Calculations on Zr$_{3}$N$_{2}$ (R$\bar{3}$m, no. 166) with r2SCAN+rVV10 yield a calculated band-gap energy of 0.00 eV.
Calculations on cubic perovskite barium ruthenate (under an applied pressure of 8 GPa) with HSEsol yield a calculated band-gap energy of 0.00 eV.
With r2SCAN+rVV10, we obtain for lutetium tantalate (I$\bar{4}$m2, no. 119) a calculated band-gap energy of 3.15 eV.
Calculations on Na$_{2}$MgSi$_{2}$O$_{6}$ (R$\bar{3}$, no. 148) with PBE yield a calculated band-gap energy of 3.19 eV.
Calculations on TiMo$_{5}$ (P4/mmm, no. 123) ([100] axis strained by +2%, remaining dimensions unchanged) with PBE yield a calculated band-gap energy of 0.00 eV.
With LDA, we obtain for MoSSe (P-3m1) a calculated band-gap energy of 0.49 eV. Experimentally, MoSSe (P3m1) has an optical gap of 1.78 eV (film, 1 layer, 0 K, photoluminescence of the neutral exciton).
Calculations on h-BN (P63/mmc) (+3% uniaxial strain along [0001], other dimensions held) with HSE06 yield a calculated band-gap energy of 4.97 eV. When unstrained BN (hexagonal, P63/mmc) is measured, the band gap is 5.9 eV (direct).
With B3LYP, we obtain for beryllium selenate (I$\bar{4}$, no. 82) a calculated band-gap energy of 6.38 eV.
Calculations on ordered Sc$_{0.25}$In$_{0.75}$N (P3m1, no. 156) with GW (G0W0@PBE) yield a calculated band-gap energy of 1.04 eV.
With PBE0, we obtain for ordered CuTa$_{0.5}$Nb$_{0.5}$O$_{3}$ (R3, no. 146) a calculated band-gap energy of 2.31 eV.
Calculations on ferroelectric LiNbO3 (R3c) with HSE06@PBE yield a calculated band-gap energy of 5.45 eV. Experiment gives it an optical gap of 3.85 eV (single crystal, congruent composition, absorption edge at 322 nm).
With PBE+D3(BJ), we obtain for antimony trisulfide (C2/m, no. 12) ((001) biaxial strain, ε = +3%) a calculated band-gap energy of 0.55 eV. Experiment gives unstrained Sb2S3 (Pnma) a band gap of 1.78 eV (298 K, direct).
Calculations on CdSnHg$_{2}$Se$_{4}$ (Pmmm, no. 47) (under biaxial strain of -4.5% in the (001) plane, other dimensions fixed) with PBEsol yield a calculated band-gap energy of 0.00 eV.
Calculations on PbSi7C4Ge4 (P3m1) (at 2.5 GPa) with LAK yield a calculated band-gap energy of 0.00 eV.
With PBEsol, we obtain for HfZrO4 (R-3m) (at 8 GPa) a calculated band-gap energy of 3.56 eV.
Calculations on HfTeF$_{2}$ (P4/mmm, no. 123) with TPSS yield a calculated band-gap energy of 0.19 eV.